Pd$_{2}$AuIn (P4/mmm) | DFT-LDA | lowest optical phonon at the zone centre (negative if imaginary) 101.5 cm⁻¹
KVCl$_{6}$ (R$\bar{3}$) | DFT (PBEsol) | lowest optical phonon at the zone centre (negative if imaginary) 43.16 cm⁻¹
Pd$_{5}$In (P$\bar{6}$2m) | AM05 | lowest optical phonon at the zone centre (negative if imaginary) 86.31 cm⁻¹
ordered Mg$_{0.2}$Hg$_{0.6}$Zn$_{0.2}$S (R3m) | MACE-MPA-0 (machine-learned potential) | lowest optical phonon at the zone centre (negative if imaginary) 22.26 cm⁻¹
HfNbInC (P$\bar{3}$m1) | hybrid DFT (HSE06) | lowest optical phonon at the zone centre (negative if imaginary) 59.28 cm⁻¹
ordered Mg$_{0.5}$Zn$_{0.5}$RuGa (P$\bar{3}$m1) | hybrid DFT (HSE06) | lowest optical phonon at the zone centre (negative if imaginary) 96.05 cm⁻¹
BiTaS$_{4}$ (I4$_{1}$/a) | DFT (PBEsol) | lowest optical phonon at the zone centre (negative if imaginary) 28.61 cm⁻¹
Ta$_{5}$Rh (C2/m) | PET-OMat-S (machine-learned potential) | lowest optical phonon at the zone centre (negative if imaginary) 107.0 cm⁻¹
V9Ti2Re (Cmmm), +3% biaxial strain in the (010) plane | PET-OMat-S (machine-learned potential) | lowest optical phonon at the zone centre (negative if imaginary) 121.9 cm⁻¹
RaAuSeF (P4/nmm), lattice parameters set to RaAuSF values | DFT (PBEsol) | lowest optical phonon at the zone centre (negative if imaginary) -43.44 cm⁻¹
PN$_{2}$Cl$_{5}$ (P1) | rVV10 | lowest optical phonon at the zone centre (negative if imaginary) -50.14 cm⁻¹
InSc$_{3}$O$_{6}$ (R$\bar{3}$) | DFT (PBEsol) | lowest optical phonon at the zone centre (negative if imaginary) 134.0 cm⁻¹ | mean electronic relative permittivity 4.505 | mean lattice thermal conductivity at 300 K 8.962 W/(m K) | lattice thermal conductivity across the c axis at 300 K 10.04 W/(m K) | mean lattice thermal conductivity at 300 K with a single isotope of each element 8.966 W/(m K) | long-wavelength refractive index (mean over directions) 2.123
BaSrSi (F$\bar{4}$3m) | DFT (r2SCAN) | lowest optical phonon at the zone centre (negative if imaginary) 99.10 cm⁻¹
BaAg$_{2}$GeS$_{4}$ (I222) | DFT (PBEsol) | lowest optical phonon at the zone centre (negative if imaginary) 44.54 cm⁻¹
ordered Hg$_{0.75}$Zn$_{0.25}$Se (R3m) | DFT (r2SCAN) | lowest optical phonon at the zone centre (negative if imaginary) 17.22 cm⁻¹
SrAgO$_{2}$ (P4/mmm) | MACE-MPA-0 (machine-learned potential) | lowest optical phonon at the zone centre (negative if imaginary) 66.38 cm⁻¹
keutschite (AgCu$_{2}$AsS$_{4}$) | MACE-MPA-0 (machine-learned potential) | lowest optical phonon at the zone centre (negative if imaginary) 42.41 cm⁻¹
CuAuAg$_{4}$ (C2/m) | PET-MAD-S 1.6 (machine-learned potential) | lowest optical phonon at the zone centre (negative if imaginary) 65.86 cm⁻¹
MgScPtRh (F$\bar{4}$3m) | DFT (r2SCAN) | lowest optical phonon at the zone centre (negative if imaginary) 135.3 cm⁻¹ | electron-phonon coupling constant λ 0.164 | electrons' mean free path at 300 K 20.49 nm
Ruddlesden–Popper Sr3Ti2O7 (I4/mmm) | r2SCAN+D3(BJ) | lowest optical phonon at the zone centre (negative if imaginary) 89.15 cm⁻¹ | mean electronic relative permittivity 4.905 | long-wavelength refractive index (mean over directions) 2.215 | birefringence (extraordinary less ordinary index) -0.043 [experimental value: electronic permittivity 4.7 (powder, infrared reflectivity fit)]
CaCdPH (R$\bar{3}$m) | SevenNet-l3i5 (machine-learned potential) | lowest optical phonon at the zone centre (negative if imaginary) 64.71 cm⁻¹
CsScO$_{2}$ (P6$_{3}$/mmc) | hybrid DFT (HSE06) | lowest optical phonon at the zone centre (negative if imaginary) 47.25 cm⁻¹
CdSnZn$_{2}$Te$_{4}$ (C2/m), +3% biaxial strain parallel to (010) | PET-OMat-S (machine-learned potential) | lowest optical phonon at the zone centre (negative if imaginary) -55.91 cm⁻¹
LuMnNO (P4/mmm) | PET-OMat-S (machine-learned potential) (remark: not the ground state) | lowest optical phonon at the zone centre (negative if imaginary) 131.2 cm⁻¹
Au$_{3}$Zn (P4/mmm) | HISS | lowest optical phonon at the zone centre (negative if imaginary) 66.35 cm⁻¹
InAu$_{2}$ZnAl (P3m1) | hybrid DFT (HSE06) | lowest optical phonon at the zone centre (negative if imaginary) 41.81 cm⁻¹
ZrRhAl$_{2}$ (Cmcm) | PET-OMat-S (machine-learned potential) | lowest optical phonon at the zone centre (negative if imaginary) 110.2 cm⁻¹
ordered Ge$_{0.2}$Si$_{0.8}$ (I$\bar{4}$m2) | DFT (PBEsol) | lowest optical phonon at the zone centre (negative if imaginary) 81.63 cm⁻¹
MgCdZnS$_{3}$ (R3m) | hybrid DFT (HSE06) | lowest optical phonon at the zone centre (negative if imaginary) 47.77 cm⁻¹
HfV3Al2C2 (P3m1) | PET-OMat-S (machine-learned potential) | lowest optical phonon at the zone centre (negative if imaginary) 81.41 cm⁻¹
LiBiOSe (P4/nmm), -2.25% biaxial strain in the (001) plane | DFT (r2SCAN) | lowest optical phonon at the zone centre (negative if imaginary) 50.57 cm⁻¹ | mean electronic relative permittivity 7.621 | long-wavelength refractive index (mean over directions) 2.761 | birefringence (extraordinary less ordinary index) -0.259
Pd$_{5}$AgSi (P4/mmm) | DFT (PBEsol) | lowest optical phonon at the zone centre (negative if imaginary) 83.31 cm⁻¹ | resistivity from phonons at 300 K (in the basal plane) 5.424 μΩ cm | resistivity from phonons at 300 K (along c) 9.009 μΩ cm | electron-phonon coupling constant λ 0.193 | electrons' mean free path at 300 K 21.27 nm